Computed values

Compound & Symmetry & Theory & Volume [Å³/atom] & observed \\
\hline
kappa-Zr9Mo4Fe & - & DFT-r2SCAN & 20.1 & - \\
cobalt gallate (CoGa2O4) & P4122 & r²SCAN+U & 10.3 & - \\
SrHg2 & Imma & DFT-r2SCAN & 28.5 & volume = 26.81 Å³/atom (diffraction) \\
Ag2MoO5 & C2/c & DFT-r2SCAN & 15.3 & - \\